Calculations on WC-type MoN (P-6m2, No. 187) (+1.5% shear strain between [1-100] and [11-20]) with r²SCAN (remark: without LO-TO splitting) yield a highest Γ-point phonon frequency of 507 cm-1.

With r²SCAN, we obtain for GaAl4As4Sb (Imm2, No. 44) (remark: without LO-TO splitting) a highest Γ-point phonon frequency of 382 cm-1.

Calculations on defect chalcopyrite CdGa2S4 with r²SCAN (remark: without LO-TO splitting) yield a highest Γ-point phonon frequency of 363 cm-1. Experimentally, it has a highest zone-centre phonon of 367 cm⁻¹ (infrared reflectivity).

Calculations on MgZn5O6 (P-3m1, No. 164) with rigid-ion Morse (force field) (remark: without LO-TO splitting) yield a highest Γ-point phonon frequency of 718 cm-1.

Calculations on ZrCrAu8 (P4/m, No. 83) with GGA-PBEsol (remark: without LO-TO splitting) yield a highest Γ-point phonon frequency of 187 cm-1.

Calculations on InAl2PAs2 (I-4m2, No. 119) with LDA (remark: without LO-TO splitting) yield a highest Γ-point phonon frequency of 404 cm-1.

Calculations on NiInCu2 (I-4m2, No. 119) (on the lattice of NiAgCu2) with MACE-MPA-0 (machine-learned potential) (remark: without LO-TO splitting) yield a highest Γ-point phonon frequency of 227 cm-1.

Calculations on ZrN (P-62m, No. 189) with SevenNet-0 (machine-learned potential) (remark: without LO-TO splitting) yield a highest Γ-point phonon frequency of 559 cm-1.